Simulation summary

PBE+D3(BJ) predicts that GaLiSSe in P3m1 (-1% biaxial strain parallel to (0001)) has a lattice constant a of 3.823 Å, a lattice constant c of 13.00 Å, a density of 3.788 g/cm³, a mean distance to the nearest neighbour of 2.401 Å, a shortest distance from Ga to its first shell of neighbours of 2.432 Å and a longest distance from Ga to its first shell of neighbours of 2.492 Å. DFT (PBE) predicts that α-quartz-type gallium arsenate (-2% biaxial strain parallel to (0001)) has a lattice constant a of 5.012 Å, a lattice constant c of 11.78 Å, a density of 4.056 g/cm³, a mean distance to the nearest neighbour of 1.740 Å, a shortest distance from O to its first shell of neighbours of 1.715 Å and a longest distance from O to its first shell of neighbours of 1.862 Å. Experimentally, unstrained GaAsO4 (hexagonal, P3121) has a density of 4.2 g/cm³. Experimentally, unstrained GaAsO4 (low quartz type, P3121) has a = 5 Å. DFT (r2SCAN) predicts that CaZn2Sb2 in P-3m1 (at 1.5 GPa) has a lattice constant a of 4.407 Å, a lattice constant c of 7.383 Å, a density of 5.541 g/cm³, a mean distance to the nearest neighbour of 2.773 Å, a shortest distance from Sb to its first shell of neighbours of 2.672 Å and a longest distance from Sb to its first shell of neighbours of 2.766 Å. In experiments on CaZn2Sb2 (P-3m1) at ambient pressure, a = 4.441 Å. DFT (r2SCAN) predicts that ordered In₀.₇₅Al₀.₂₅N in Pm (under uniaxial strain of -1% in the [100] direction) has a lattice constant a of 5.501 Å, a lattice constant b of 3.427 Å, a lattice constant c of 5.989 Å, a density of 6.286 g/cm³, a mean distance to the nearest neighbour of 2.018 Å and a shortest distance from In to its first shell of neighbours of 2.116 Å. DFT (PBEsol) predicts that alpha-lithium aluminate (-0.75% biaxial strain parallel to (0001)) has a lattice constant a of 2.782 Å, a lattice constant c of 14.21 Å, a density of 3.446 g/cm³, a mean distance to the nearest neighbour of 1.953 Å, a shortest distance from O to its first shell of neighbours of 1.907 Å and a longest distance from O to its first shell of neighbours of 2.093 Å. Experimentally, unstrained LiAlO2 (α, R-3m) has a = 2.799, c = 14.18 Å and a density of 3.41 g/cm³. DFT (PBE) predicts that shandite-type Sn₂Co₃S₂ (-0.5% biaxial strain parallel to (0001)) has a lattice constant a of 5.361 Å, a lattice constant c of 13.21 Å, a density of 7.249 g/cm³, a mean distance to the nearest neighbour of 2.314 Å, a shortest distance from Sn to its first shell of neighbours of 2.681 Å and a longest distance from Sn to its first shell of neighbours of 2.888 Å. When unstrained Sn2Co3S2 (rhombohedral, R-3m) is measured, a = 5.369 Å (300 K) and the density is 7.29 g/cm³ (123 K, calculated from X-ray cell). DFT (PBEsol) gives PtK₂H₄ in I4/mmm a lattice constant a of 5.669 Å, a lattice constant c of 7.658 Å, a density of 3.743 g/cm³ and a mean distance to the nearest neighbour of 1.977 Å. DFT (PBEsol) predicts that ferruccite (sodium tetrafluoroborate) in Cmcm has a lattice constant a of 6.863 Å, a lattice constant b of 6.193 Å, a lattice constant c of 6.868 Å, a density of 2.498 g/cm³, a mean distance to the nearest neighbour of 1.558 Å and a shortest distance from B to its first shell of neighbours of 1.404 Å. Measurements on it find a = 6.837, b = 6.262, c = 6.792 Å (diffraction, on the paper's own axes) and a density of 2.47 g/cm³ (orthorhombic). DFT (PBEsol) predicts that a 2D slab of PtHfS₂Te₂ (uniaxial ΔL/L_0 = +3% along the in-plane direction orthogonal to a shortest lattice vector) has a lattice constant a of 3.729 Å, a lattice constant b of 6.306 Å, a mean distance to the nearest neighbour of 2.522 Å, a height between the outermost atoms of 3.220 Å, a longest distance from Te to its first shell of neighbours of 2.876 Å and a transverse strain in the plane of -0.142 %. DFT (PBE) predicts that tetragonal strontium carbide in I4/mmm (under uniaxial strain of +1% in the [001] direction) has a lattice constant a of 4.112 Å, a lattice constant c of 6.874 Å, a density of 3.190 g/cm³, a mean distance to the nearest neighbour of 1.777 Å, a shortest distance from C to its first shell of neighbours of 1.263 Å and a longest distance from C to its first shell of neighbours of 1.263 Å. When unstrained SrC2 (I4/mmm) is measured, a = 4.11 Å and the density is 3.19 g/cm³ (pycnometry). r²SCAN+D3(BJ) gives Mo4S3Se4Te in Cm (+0.8% uniaxial strain along [010]) a lattice constant a of 26.50 Å, a lattice constant b of 3.305 Å, a lattice constant c of 5.662 Å, a density of 6.330 g/cm³, a mean distance to the nearest neighbour of 2.470 Å and a shortest distance from Se to its first shell of neighbours of 2.514 Å. DFT (PBE) gives GeSi4C4Sn in Imm2 (+2% biaxial strain in the (001) plane) a lattice constant a of 3.191 Å, a lattice constant b of 18.37 Å, a lattice constant c of 4.585 Å, a density of 4.345 g/cm³, a mean distance to the nearest neighbour of 2.009 Å and a shortest distance from Si to its first shell of neighbours of 1.888 Å. DFT (PBEsol) gives SnZnCo₂ in P4/mmm (spin-restricted) a lattice constant a of 3.022 Å, a lattice constant c of 5.678 Å, a density of 9.672 g/cm³ and a mean distance to the nearest neighbour of 2.549 Å. DFT (PBEsol) predicts that Mg14CuCoO16 in P4/mmm (-1.5% biaxial strain in the (001) plane) has a lattice constant a of 8.311 Å, a lattice constant c of 4.227 Å, a density of 4.087 g/cm³, a mean distance to the nearest neighbour of 2.066 Å, a shortest distance from Co to its first shell of neighbours of 2.072 Å and a longest distance from Co to its first shell of neighbours of 2.114 Å. DFT (PBEsol) predicts that HfGe₂Si₃N₈ in Pm (+0.8% biaxial strain parallel to (100)) has a lattice constant a of 7.813 Å, a lattice constant b of 3.070 Å, a lattice constant c of 7.898 Å, a density of 5.102 g/cm³, a mean distance to the nearest neighbour of 1.783 Å and a shortest distance from Hf to its first shell of neighbours of 1.957 Å. DFT (PBE) predicts that Ba2Sn2Se3Te3 in P-6m2 (at 2 GPa) has a lattice constant a of 7.269 Å, a lattice constant c of 6.893 Å, a density of 5.958 g/cm³, a mean distance to the nearest neighbour of 2.994 Å and a mean distance from the Sn site to its 8 nearest neighbours of 3.012 Å.